- NbV (Cmmm), +2.25% shear strain between [100] and [001]: DFT (PBE) (remark: without LO-TO splitting) top zone-centre optical mode 227 cm⁻¹
- rhombohedral GaAlO3 (#148), biaxially strained by -2.4% in the (10-10) plane: DFT (PBE) average volume per atom 9.1 Å³/atom
- cubic MgPb2TeO6: TPSS (remark: doubtful) hole effective mass (harmonic mean over directions) 0.925 m_e
- trigonal PtNbS2Se2 (#156): DFT (PBE) (remark: doubtful: it includes the strain energy of another functional's geometry) enthalpy of formation -0.43 eV per atom
- hexagonal Ta5Si3 (P63/mcm): DFT (PBE) lattice parameter a 7.525 angstrom, cell parameter along the c axis 5.275 angstrom, crystallographic density D_x 12.70 g/cm^3, average nearest-neighbour interatomic distance 2.611 angstrom; vs lab value: a = 7.459, c = 5.215 Å (Mn5Si3 type, Nowotny phase), density 13.06 g/cm³ (hexagonal, theoretical density)
- Cs2FBr (P4/mbm): vdW-DF-C09 elastic stiffness coefficient c13 12.54 GPa, elastic stiffness coefficient c33 49.05 GPa, elastic stiffness coefficient c44 9.64 GPa, Poisson's ratio ν_H in the Hill approximation 0.296, longitudinal wave speed c_L in a polycrystal 2.737 km s⁻¹, transverse sound velocity v_t of the polycrystalline aggregate 1.474 km s⁻¹
- hexagonal CaPb2 (#194): SevenNet-l3i5 (machine-learned potential) (remark: doubtful: it relaxed to a cell whose proportions differ from the given one's by over 8%) enthalpy of formation -0.32 eV per atom
- rhombohedral GaAl5N6 (#146): DFT (PBEsol) elastic stiffness coefficient c13 103.8 GPa, elastic stiffness coefficient c33 368.3 GPa, elastic stiffness coefficient c44 106.4 GPa, Poisson's ratio ν_H in the Hill approximation 0.255, Vickers hardness H_V from an empirical formula 17.72 GPa, longitudinal wave speed c_L in a polycrystal 9.734 km s⁻¹
- hexagonal ordered GaSe0.5S0.5 (#187), biaxially strained by -2.4% in the (0001) plane: r2SCAN+rVV10 hole effective mass (harmonic mean over directions) 0.429 m_e, strain energy E_s 12.61 meV atom⁻¹, average in-plane stress (tensile positive) -3.672 GPa
- orthorhombic Nb3Ru2NiC3 (#51): DFT (PBE) net magnetization 0.00 Bohr magnetons per atom
- trigonal ordered Cd0.5Hg0.25Zn0.25S (#156), P3m1-type order, 30% pairs of dissimilar atoms: DFT (PBE) hole effective mass (harmonic mean over directions) 0.306 m_e
- monoclinic ordered In0.25Ga0.5Al0.25P (#8): DFT (PBEsol) avg. NN distance at the P site (4 neighbors) 2.407 angstrom
- orthorhombic perovskite BaTiO3, biaxially strained by +1.5% in the (001) plane: DFT (PBE) lattice parameter a 4.042 angstrom, b lattice parameter 5.895 angstrom, cell parameter along the c axis 5.820 angstrom, crystallographic density D_x 5.586 g/cm^3, average nearest-neighbour interatomic distance 2.071 angstrom, shortest center-to-vertex distance in the O coordination polyhedron 1.847 angstrom; vs lab value: BaTiO3 (Amm2): a = 3.983, b = 5.675, c = 5.695 Å (diffraction, on the paper's own axes); unstrained BaTiO3 (tetragonal, P4mm): density 6000 kg/m³
- orthorhombic ordered TaW0.5Mo0.5C2 (#38): DFT (PBEsol) bulk modulus B_0 344 GPa
- trigonal Cu2ScAlO4 (#164): hybrid DFT (HSE06) theoretical band gap 3.32 eV
- tetragonal K2MnF4 (#139): DFT (r2SCAN) largest on-site spin moment 4.470 Bohr magnetons; vs lab value: ordered moment 4.54 μB (K2NiF4 type, single crystal, for Mn, 4.2 K, neutron scattering)
- Sn3GeSi2N8 (Pm), +0.8% biaxial strain in the (010) plane: DFT (PBE) m_e* 0.22 m_e
- ilmenite MgTiO3, in the MgGeO3 lattice: rigid-ion Morse (force field) bulk modulus B_0 224 GPa; vs lab value: MgTiO3 (R-3): bulk modulus 161 GPa (single crystal, high-pressure single-crystal X-ray diffraction)
- rock-salt TiN (#225): RPBE density of states within about 0.2 eV of the Fermi energy 0.440 states/eV per atom, average v_F 6.841 10⁵ m/s, Hill shear modulus 174.4 GPa, E_VRH 429.1 GPa, elastic stiffness coefficient c11 542.1 GPa, elastic stiffness coefficient c12 125.9 GPa; vs lab value: shear modulus 192 GPa (cubic), Young's modulus 340 GPa, C11 631 GPa (cubic), C12 165 GPa (cubic)
- monoclinic HfMn3Fe3SiGe5 (#3), biaxially strained by +1.6% in the (100) plane: vdW-DF-cx density of states within about 0.4 eV of the Fermi energy 0.704 states/eV per atom, spin polarisation of the electronic states near the Fermi level -23.27 %, largest on-site spin moment 1.865 Bohr magnetons
- CsMnInF6 (Imma): DFT (r2SCAN) net magnetization 0.00 Bohr magnetons per atom
- hexagonal TiTa8AlC6 (#187): DFT (PBEsol) enthalpy of formation -0.59 eV per atom
- tetragonal ordered Ge0.5Si0.5O2 (#82): rigid-ion Morse (force field) (remark: doubtful) average volume per atom 18.9 Å³/atom
- trigonal SnSi2CGe2 (#156): rev-vdW-DF2 enthalpy of formation 0.29 eV per atom